CsCl-type PdLi (space group Pm-3m); r2SCAN meta-GGA; volume per atom 13.0 A^3/atom [expt.: volume 13.31 Å³/atom (diffraction)]
IrCaBaO₄ (space group I4mm); GGA-PBEsol; formation energy -2.01 eV per atom
PbAl₂SrO₆ (space group P4/mmm), external pressure of 6 GPa; GGA-PBEsol; volume per atom 10.4 A^3/atom
V₂YCs₃O₈ (space group P-3m1); r2SCAN meta-GGA; magnetic moment per atom 0.00 μ_B/atom
Y₂O₃ (space group P2₁/m); vdW-DF-cx; energy per atom referenced to the Ia-3 structure 48.89 meV atom⁻¹
AgYO₃ (space group P6₃cm); GGA-PBE; a-axis length 6.486 Å; lattice parameter c 11.56 Å; D_calc 5.788 g cm⁻³; mean nearest-neighbour (NN) spacing 2.106 Å; shortest Y–neighbor distance in the first coordination shell 2.306 Å; distance from Y to its farthest first-shell neighbor 2.395 Å
ZrO₂ (space group P4₂/nmc), +3.6% uniaxial deformation along [110]; DFT-LDA; computed Eg (direct) 3.737 eV [expt.: ZrO2 (tetragonal, P42/nmc): smallest direct gap 5.87 eV (film, nanostructure, 5 nm layers in Al2O3 nanolaminate, Al2O3 absorption subtracted, optical transmission and reflection)]
MgCdSn2O6 (space group R3); GGA-PBE; harmonic mean of the directional hole effective masses 2.342 mₑ
SnPbY₂O₆ (space group R32); HSE06 hybrid DFT; computed band gap 2.16 eV
wurtzite InN, under +1.2% shear between [0001] and [1-100]; GFN1-xTB (tight binding) (remark: without LO-TO splitting); highest-frequency Γ mode without LO–TO splitting 432 1/cm [expt.: InN (F-43m): highest zone-centre phonon 457 cm⁻¹ (film, Raman scattering)]
ordered Ge₀.₆Si₀.₄ (space group R3m); GGA-PBEsol; formation energy 0.01 eV per atom
VTaTiSi₆ (space group P2); WC (remark: doubtful: it includes the strain energy of another functional's geometry); formation energy -0.57 eV per atom
B20 CoSi (space group P213), +1.2% biaxial strain in the (001) plane; MACE-MPA-0 (machine-learned potential); strain energy 4.205 meV atom⁻¹; half-trace of the in-plane stress tensor (compression negative) 5.099 GPa
Zn₃Hg₃STe₅ (space group P3m1); r2SCAN meta-GGA; volume per atom 30.4 A^3/atom
AgNO₂ (space group Imm2), +2.4% uniaxial deformation along [100]; rev-vdW-DF2; volume per atom 13.6 A^3/atom [expt.: unstrained AgNO2 (Imm2): volume 14.10 Å³/atom (diffraction)]
AlWNb (space group P-6m2); MACE-MPA-0 (machine-learned potential); volume per atom 16.6 A^3/atom
Ni₂PtPd (space group P4mm); EAM (force field); volume per atom 12.8 A^3/atom
HfSiC₂ (space group P6₃mc), external pressure of 7.5 GPa; GGA-PBEsol (remark: without LO-TO splitting); highest-frequency Γ mode without LO–TO splitting 874 1/cm
ordered Mg₀.₅Zn₀.₅Se (space group R-3m); vdW-DF-cx; volume per atom 20.0 A^3/atom
RbCuMnF6 (space group P-1); r2SCAN meta-GGA; largest single-site spin moment (m_max) 3.740 μB
In₃P₂As (space group I-4m2); r2SCAN+D4; transverse elastic wave velocity in the polycrystal 2.536 km s⁻¹; Debye temperature derived from elastic moduli 282.9 K
Ni7Si4 (space group P-6m2), -0.5% biaxial strain in the (0001) plane; GGA-PBEsol; a-axis length 3.802 Å; lattice parameter c 9.728 Å; D_calc 7.133 g cm⁻³; mean nearest-neighbour (NN) spacing 2.285 Å; shortest Si–neighbor distance in the first coordination shell 2.195 Å; distance from Si to its farthest first-shell neighbor 2.520 Å
LuLaO₃ (space group P3m1), -0.75% uniaxial deformation along [11-20]; PET-OMat-S (machine-learned potential); strain energy -0.101 meV atom⁻¹; applied uniaxial stress (σ > 0 for tension) 0.281 GPa
Ca2MgV2O7 (space group Cmc21); r2SCAN meta-GGA; largest single-site spin moment (m_max) 0.900 μB